compound	space group	case	theory	remark	result	measured
RbLaSnBr6	P312	+2% biaxial strain in the (11-20) plane, other dimensions held	r²SCAN	-	mean distance to the nearest neighbour 3.027 Å; shortest distance from Sn to its first shell of neighbours 2.986 Å; longest distance from Sn to its first shell of neighbours 3.017 Å	-
CsLiZnF6	P312	shear strain of +3% between the [11-20] and [1-100] directions	PBEsol+U	-	density of states within about 0.2 eV of the Fermi level 1.855 states/eV per atom	-
TaAgCu2	Fm-3m	-	PBEsol	-	volume 14 Å³ per atom	-
L12 AuPd3	Pm-3m	-	EAM (force field)	without LO-TO splitting	highest zone-center phonon frequency 190 cm⁻¹	-
LiCa2AgI6	R3	-	PBEsol	-	formation energy -1.4 eV per atom	-
Lu2ZnTiO6	R-3	-	r2SCAN+D3(BJ)-ATM	doubtful	mean electron effective mass 2.18 electron masses	-
SC16 AlAs	-	-	PBEsol	without LO-TO splitting	highest zone-center phonon frequency 345 cm⁻¹	AlAs (zinc blende, F-43m): highest zone-centre phonon = 363 cm⁻¹ (Raman)
Co2FeAl	Fm-3m	-1.5% strain applied along the [111] axis	HSE06	-	volume 11 Å³ per atom	-
InGaAlAs3	Imm2	-	DD-r2SCANH	-	calculated band gap 1.4 eV	-
Y4CuZn	P4/mmm	with the lattice vectors of Y4AgZn	PBEsol	-	density of states within about 0.2 eV of the Fermi level 1.353 states/eV per atom	-
YAlOSe2	P4/nmm	-	HSE06	-	formation energy -2.1 eV per atom	-
YAuZnAl2	I4mm	-	MACE-MPA-0 (machine-learned potential)	without LO-TO splitting	highest zone-center phonon frequency 274 cm⁻¹	-
LiSnAs	R-3m	-1% biaxial strain in the (10-10) plane	SOGGA	-	energy relative to the unstrained cell 1.209 meV/atom; mean in-plane stress, positive in tension -0.848 GPa	-
CaClI	C2/m	under an applied pressure of 1.5 GPa	PBE0	-	calculated smallest direct gap 6.165 eV	-
GaAl2P3	C222	-	PBEsol	-	transverse speed of sound in a polycrystal 4.036 km/s; elastic Debye temperature 489.4 K	-
ordered Mg0.5Hg0.5S	R3m	-	PBEsol	doubtful: two programs disagree under PBEsol	Poisson's ratio (Hill average) 0.371; transverse speed of sound in a polycrystal 1.816 km/s; elastic Debye temperature 211.5 K	-